Computed values

| Compound | Space group | Case | Theory | Volume [Å^3/atom] | observed |
|---|---|---|---|---|---|
| NbFeSb half-Heusler | - | - | GGA-PBEsol | 17.0 | - |
| ordered Ga0.5Al0.5N | R3m, no. 160 | +1% [1-100] uniaxial strain | PET-OMAD-S+D3(BJ) (machine-learned potential) | 10.8 | - |
| hexagonal La2O3 | P-3m1 | - | PET-OMat-S (machine-learned potential) | 16.6 | La2O3 (Ia-3): volume 18.62 Å³/atom (diffraction) |
| GeSi5 | I-4m2 | - | GGA-PBEsol | 20.4 | - |
| ε-FeSi | P213 | at 16 GPa | PET-OMAD-S (machine-learned potential) | 10.0 | - |
| L12 ZrAl3 | Pm-3m, no. 221 | - | EAM (force field) | 18.4 | ZrAl3 (I4/mmm): volume 17.34 Å³/atom (diffraction) |
| ordered AlP0.5Sb0.5 | P-4m2, no. 115 | - | GGA-PBEsol | 24.4 | - |
| Nb2IrCu | Pmm2, no. 25 | - | PET-OMat-S (machine-learned potential) | 15.8 | - |
| rock-salt SrS | - | at 1 GPa | GGA-PBE | 27.7 | SrS (Fm-3m) at ambient pressure: volume 27.14 Å³/atom (diffraction) |
| CaF2 | Fm-3m, no. 225 | at 16 GPa | GGA-PBE | 12.1 | CaF2 (Fm-3m) at ambient pressure: volume 13.59 Å³/atom (diffraction) |
| TaWCo6 | P-6m2, no. 187 | - | r2SCAN meta-GGA | 11.4 | - |
| wurtzite SiGe | P63mc | - | r2SCAN meta-GGA | 21.3 | - |
| LaRu2Si2 | I4/mmm, no. 139 | - | optB88-vdW | 18.0 | - |
| wurtzite AlN | P63mc, no. 186 | +1% [11-20] uniaxial strain | MEAM (force field) | 10.5 | unstrained AlN (P63mc): volume 10.43 Å³/atom (diffraction) |
| AgInSn | R3m, no. 160 | - | r2SCAN meta-GGA | 23.4 | - |
| rock-salt HfN | - | - | GGA-PBEsol | 11.4 | volume 11.53 Å³/atom (diffraction) |